First-principles data

monoclinic Dy2KRbS4 (space group C2/m, No. 12), under biaxial strain of -3% in the (001) plane / GGA-PBE / calculated band gap: 0.00 eV
tetragonal Pd3Co3Fe2 (space group P4mm, No. 99) / EAM (force field) / elastic constant C44: 95.43 GPa
Zr3TiN4 (space group R-3m), +5.4% shear strain between [1-100] and [0001] / PET-OMat-S (machine-learned potential) / energy relative to the unstrained cell: 16.50 meV/atom / shear stress: 8.423 GPa
monoclinic lithium tellurite (space group Cc, No. 9) / r2SCAN meta-GGA (remark: doubtful: it includes the strain energy of another functional's geometry) / formation energy: -1.70 eV per atom
monoclinic bismuth monobromide (space group C2/m, No. 12), with the lattice vectors of BiI / r2SCAN+D3(BJ) (remark: without LO-TO splitting) / highest zone-center phonon: 142 cm⁻¹
CdSnTe2 (space group Cmmm), +3% shear strain between [010] and [001] / DFT-LDA (remark: doubtful) / density of states within about 0.4 eV of the Fermi level: 0.214 states/eV per atom
rhombohedral Cr2Se3 (space group R-3), +2.4% biaxial strain in the (0001) plane / r2SCAN meta-GGA / largest spin moment on one atom: 3.231 μB; vs lab value: unstrained Cr2Se3 (R-3): ordered moment = 2.6 μB (for Cr, 6.5 K, quoted from the magnetic structure study of Adachi et al.)
tetragonal iron(II) fluoride (space group P42/mnm, No. 136) / GGA-PBEsol / largest spin moment on one atom: 3.573 μB; vs lab value: ordered moment = 4.05 μB (rutile, powder, for Fe, neutron diffraction)
orthorhombic ZnCdSeTe (space group Pmm2, No. 25) / PET-OMat-S+D3(BJ) (machine-learned potential) / formation energy: -0.46 eV per atom
rhombohedral bismuth ferrite, uniaxial [0001] strain of +1% / GGA-PBEsol / mean transverse strain: -0.164 %
orthorhombic CuAuO (space group Cmme, No. 67), 3 GPa / PET-OMat-S (machine-learned potential) (remark: doubtful: it relaxed to a cell whose proportions differ from the given one's by over 8%) / volume: 15.0 Å³ per atom
monoclinic Sn2CdMgO4 (space group Pm, No. 6), 12 GPa / PBE+D3(BJ) / volume: 13.9 Å³ per atom
monoclinic Ni7Co2Mn3 (space group P2/m, No. 10), under biaxial strain of -1.6% in the (001) plane / GGA-PBEsol / longest distance from Mn to its first shell of neighbours: 2.525 Å / strain normal to the (001) plane: 1.140 %
rock-salt cadmium selenide, uniaxial [111] strain of +3.6% / PW91 / volume: 23.8 Å³ per atom; vs lab value: unstrained CdSe (P63mc): volume = 28.05 Å³/atom (diffraction)
C15 ZrV2 (space group Fd-3m), -1.2% biaxial strain in the (001) plane / r2SCAN meta-GGA / density: 6.502 g/cm³ / mean distance to the nearest neighbour: 2.712 Å / shortest distance from Zr to its first shell of neighbours: 3.014 Å / longest distance from Zr to its first shell of neighbours: 3.177 Å / strain normal to the (001) plane: 2.574 %; vs lab value: unstrained ZrV2 (Fd-3m): density = 6.4 g/cm³
monoclinic PdPt3Ge2Si2 (space group Pm, No. 6), uniaxial [100] strain of +0.8% / r2SCAN meta-GGA / volume: 15.8 Å³ per atom